First-principles data

r2SCAN0 run on Heusler Co2MnSn finished: volume = 15.1 Å³/atom; vs expt.: volume 13.57 Å³/atom (diffraction)
r2SCAN+rVV10 run on CsCdInTe3 in C2/c finished: volume = 40.1 Å³/atom; vs expt.: volume 39.58 Å³/atom (293 K, diffraction)
LAK run on layered LiCoO2 finished: volume = 8.2 Å³/atom; vs expt.: volume 8.06 Å³/atom (diffraction)
optB86b-vdW run on L12 FePd3 finished: volume = 14.3 Å³/atom
r2SCAN+D3 run on half-Heusler TiNiSb finished: volume = 16.9 Å³/atom; vs expt.: volume 16.92 Å³/atom (diffraction)
r2SCAN run on gamma'-MoC finished: volume = 10.5 Å³/atom
PBE run on chalcopyrite AgInS2 in I-42d finished: volume = 25.2 Å³/atom; vs expt.: volume 24.16 Å³/atom (diffraction)
PBE run on SrBi2O6 in P-31m finished: volume = 16.6 Å³/atom; vs expt.: volume 15.77 Å³/atom (diffraction)
revPBE run on Ruddlesden-Popper Ba3Zr2S7 in P4_2/mnm finished: volume = 27.7 Å³/atom; vs expt.: volume 26.32 Å³/atom (153 K, diffraction)
r2SCANh run on Ba3P3O10Cl in Pca2_1 finished: volume = 16.6 Å³/atom; vs expt.: volume 16.64 Å³/atom (293 K, diffraction)
BEEF-vdW run on NaBa2Cu3S5 in C2/m finished: volume = 22.1 Å³/atom; vs expt.: volume 21.35 Å³/atom (293 K, diffraction)
r2SCAN0 run on MnGeO3 in Pbca finished: volume = 12.1 Å³/atom; vs expt.: volume 12.20 Å³/atom (diffraction)
HSEsol run on K3Cu3Th2S7 in Cmcm finished: volume = 23.1 Å³/atom; vs expt.: K3Cu3Th2S7 (Pbcn): volume 23.32 Å³/atom (273 K, diffraction)
LAK run on Na2In2GeSe6 in Cc finished: volume = 30.0 Å³/atom; vs expt.: volume 28.33 Å³/atom (293 K, diffraction)
r2SCAN+D3 run on Ba3Bi2TeO9 in P-3c1 finished: volume = 16.3 Å³/atom; vs expt.: volume 16.41 Å³/atom (diffraction)
HSEsol run on ZrS3 in P2_1/m finished: volume = 20.8 Å³/atom
optB88-vdW run on B3 BeSe finished: volume = 17.4 Å³/atom
SCAN run on CsSbS2 in P2_1/c finished: volume = 33.3 Å³/atom; vs expt.: volume 32.64 Å³/atom (diffraction)
vdW-DF2 run on YNiC2 in Amm2 finished: volume = 13.1 Å³/atom
RPBE run on InPS4 in I-4 finished: volume = 28.6 Å³/atom; vs expt.: volume 23.87 Å³/atom (diffraction)
MS2 run on bowieite (Rh2S3) finished: volume = 15.8 Å³/atom; vs expt.: volume 15.54 Å³/atom (diffraction)
optB86b-vdW run on KV2O4(IO3)3 in Ima2 finished: volume = 14.7 Å³/atom; vs expt.: volume 15.30 Å³/atom (293 K, diffraction)
HSE06 run on TiAu2 in I4/mmm finished: volume = 16.9 Å³/atom; vs expt.: volume 16.74 Å³/atom (diffraction)
AM05 run on Zn2MoO4(TeO3) in P2_1 finished: volume = 14.5 Å³/atom; vs expt.: volume 14.14 Å³/atom (293 K, diffraction)